Computed values

According to HSE06+D3, CH2Br2 in C2/c has a calculated lowest direct band-gap energy E_dir of 5.700 eV. According to GW (G0W0@PBE), tetragonal CO₂ in P4₂/mnm, tetragonal (P = 6 GPa) (remark: doubtful: the step to a band edge, which was taken from another method's bands, may not hold here) has a calculated lowest direct band-gap energy E_dir of 11.07 eV. According to r2SCAN+SOC, monoclinic BiBaO₃ in C2/m, monoclinic (P = 6 GPa) has a calculated lowest direct band-gap energy E_dir of 1.498 eV. At the HISS level, triclinic C₃₄H₂₀F₄O₂ in P-1, triclinic shows a calculated lowest direct band-gap energy E_dir of 1.821 eV. According to GLLB-SC, monoclinic BeCuGaSe₃ (beryllium copper gallium selenide) in Cc, monoclinic has a calculated lowest direct band-gap energy E_dir of 2.106 eV. Measurements on Ga2S3 (monoclinic, Cc) find a band gap of 3.05 eV (single crystal, 300 K, thermoreflectance). At the HSE06 hybrid DFT level, tetragonal Ga₂S₃ (gallium sulfide) in I4₁md, tetragonal shows a calculated lowest direct band-gap energy E_dir of 3.737 eV. At the HSE06+D3 level, Hf2Sn2S7Se in P3m1 shows a calculated lowest direct band-gap energy E_dir of 2.115 eV. At the RS-DDH level, 2H-YCuO2 in P63/mmc shows a calculated lowest direct band-gap energy E_dir of 4.502 eV and a median optical transition energy E_med of 8.945 eV. At the B1WC level, Hg3CdS4 in Amm2 shows a calculated lowest direct band-gap energy E_dir of 0.732 eV. According to DD-RSH-CAM, trigonal KCsSF₆ in P312, trigonal has a calculated lowest direct band-gap energy E_dir of 8.459 eV and a median optical transition energy E_med of 14.98 eV. At the rVV10 level, C2N2S2Se in Pnma (+3.6% biaxial strain in the (001) plane) shows a calculated lowest direct band-gap energy E_dir of 1.917 eV. When unstrained HfO2 (monoclinic, P21/c) is measured, the smallest direct gap is 5.61 eV (powder, 300 K, diffuse reflectance). At the HSE06 hybrid DFT level, cotunnite HfO2 in Pnma (+1.5% biaxial strain in the (001) plane) shows a calculated lowest direct band-gap energy E_dir of 4.984 eV.